- HfZr3O8 in Cm, neutral Zr vacancy (site 3 of 3), 36-atom cell: HSE06 (remark: doubtful: this method may have relaxed the cell to another structure than the given one) calculated largest spacing between adjacent energy levels near the Fermi level 3.026 eV, calculated energy of the lowest unoccupied state relative to the highest occupied state 2.307 eV, net spin magnetisation per cell 2 μB, maximum site-projected spin moment 0.772 μB
- CdHg4Se4Te in I-4m2, (100) surface, 6.6 Å film: vdW-DF-cx (remark: doubtful: it includes the strain energy of another functional's geometry) E_surf 0.32 J m⁻²
- AlGa3P2Sb2 in Pm, neutral Ga vacancy defect (Vac_Ga) (site 1 of 3), relative to the pure elements, supercell of 32 atoms: HSE06 (remark: doubtful: it includes the strain energy of another functional's geometry) defect formation energy 2.66 eV
- Ca6GaAl, (100) film, about 13 Å thick ({110} on the underlying tetragonal axes): HISS+SOC (remark: doubtful: this k-mesh is coarse for a metal) work function Φ 2.99 eV
- ZnAgMg2Ba in I4mm, Cd at the Ag position (Cd_Ag), on 1 of 9 sublattice sites: HISS density of states within about 0.4 eV of the Fermi energy 0.568 states/eV per atom
- Zn2Hg2S3Te in P3m1, (11-20) surface plane, 4.0-Å-thick slab: HISS VBM depth below vacuum 6.54 eV
- WTaSSe3 in P3m1, Bi at the W position (Bi_W) (next to 6 Se), on 1 of 6 sublattice sites: rVV10 density of states within about 0.4 eV of the Fermi energy 0.467 states/eV per atom
- SnMgO2 in Pmm2: MACE-MPA-0 (machine-learned potential) (remark: doubtful: it includes the strain energy of another functional's geometry) ΔEf -1.90 eV per atom
- indium tantalate (InTaO4) in Pnc2, Hg at the In position (Hg_In), on 1 of 4 sublattice sites: v2-sregTM net spin magnetisation per cell 0.999 μB, maximum site-projected spin moment 0.216 μB
- SnTiSe4 in C2/m, 2D slab, 2-layer stack: LDA (remark: doubtful) work function Φ 6.04 eV
- CdTlSb, (010)-oriented film, thickness ~10 Å, Hg replacing the outermost Tl atoms: HSE06 (remark: doubtful: this k-mesh is coarse for a metal) work function Φ 4.41 eV
- MoWNb, (110)-oriented film, ~8 Å slab cut parallel to {10-10} of the hexagonal parent structure, with Ta occupying the outermost W sites: PBEsol work function Φ 3.86 eV
- La2RhSn4 in Amm2: PET-MAD-S 1.6 (machine-learned potential) minimum optical phonon frequency ω_min at the Γ point (imaginary modes negative) 33.67 cm-1
- CdRb2Cl2Br2 in I4/mmm, (001) surface plane, 8.4-Å-thick slab: PET-OMAD-S (machine-learned potential) E_surf 0.07 J m⁻²
- NiTaSi in R-3m, (11-20) surface plane, 3.9-Å-thick slab: MACE-MPA-0 (machine-learned potential) E_surf 1.86 J m⁻²
- InHf4C2Sb in P-6m2: HSE06 density of states within about 0.2 eV of the Fermi energy 0.295 states/eV per atom
- ordered PbS0.6Se0.4 in I4/mmm: HSE06 unit cell dimension a 4.283 Å, c 30.23 Å, crystallographic density Dx 7.728 g/cm3, avg. NN distance rNN 2.985 Å, shortest interatomic contact 2.958 Å
- Au in Fm-3m: EAM (force field) isotropic shear modulus μ (Hill approximation) 30.08 GPa, modulus of elasticity (Hill average) 84.46 GPa, elastic stiffness c11 168.8 GPa, elastic stiffness c12 135.3 GPa, elastic stiffness c44 44.51 GPa, Poisson's ratio (Voigt–Reuss–Hill average) 0.404 [experiment: shear modulus 28 GPa (hard), Young's modulus 80 GPa, C11 186 GPa (fcc, single crystal, 298 K), C12 163 GPa (single crystal, 300 K), C44 42 GPa (cubic, single crystal, 296.5 K), Poisson's ratio 0.42 (fcc)]
- MgCa2Ba in P4mm: r2SCAN density of states within about 0.2 eV of the Fermi energy 1.074 states/eV per atom, mean Fermi velocity ⟨vF⟩ 2.738 10⁵ m/s
- tin disulfide (SnS2) in C2/m, Bi at the S position (Bi_S), on 1 of 24 sublattice sites: r²SCAN+rVV10 (remark: doubtful: it includes the strain energy of another functional's geometry) ΔE_sub 1.57 eV
- BiPdMg4 in C2/c, (001) surface plane, 5.3-Å-thick slab: HSE06 (remark: doubtful: it includes the strain energy of another functional's geometry) E_surf 0.74 J m⁻²
- W2Ta2Se7Te in Pm, neutral interstitial Se (Se_i), 24-atom supercell: HSE06 density of states within about 0.4 eV of the Fermi energy 0.244 states/eV per atom
- Zn2PdNb, (110)-oriented film, ~8 Å thick, indexed on the ordered crystal's axes, outermost Nb replaced by W: BLYP density of states within about 0.2 eV of the Fermi energy 0.524 states/eV per atom
- AuRh2Y5 in Fmmm, In at the Au position (In_Au), on 1 of 4 sublattice sites: MGGAC density of states within about 0.4 eV of the Fermi energy 0.835 states/eV per atom